Computed values

Compound & Symmetry & Case & Method & Theoretical E_g [eV] & measured \\
\hline
Ge8 Rh3 Ru3 & C2 & - & LDA & 0.00 & - \\
Hg2 O7 S2 & C2/c & - & r2SCAN+rVV10 & 3.16 & - \\
Cl2 Cs1 Li1 & P4/nmm & - & DD-r2SCANH with spin-orbit coupling & 8.65 & - \\
CsNaSb2Se4 & P2/c & - & r2SCAN+rVV10 & 1.35 & - \\
H6 Ir1 K1 Sr1 & F-43m & - & HSE06 & 4.58 & - \\
F3 Sn1 & R-3 & - & DD-r2SCANH with spin-orbit coupling & 6.46 & - \\
Cs2 F6 K1 Rh1 & Fm-3m & - & HSE06 & 4.69 & - \\
GeF2 & Pnma & - & r2SCAN+D4 & 4.50 & - \\
Y2MgCBr4 & P-3m1 & - & HSE06 & 1.63 & - \\
RbSO2F & P21/m & - & HSE06 & 5.80 & - \\
thallium oxychloride (TlOCl) & R-3m & start: r²SCAN & GW (G0W0 from r2SCAN) & 1.90 & - \\
RbBe2(BO3)F2 & R-3c & - & r²SCAN & 6.75 & RbBe2(BO3)F2 (R32): optical gap 8.18 eV (UV absorption edge) \\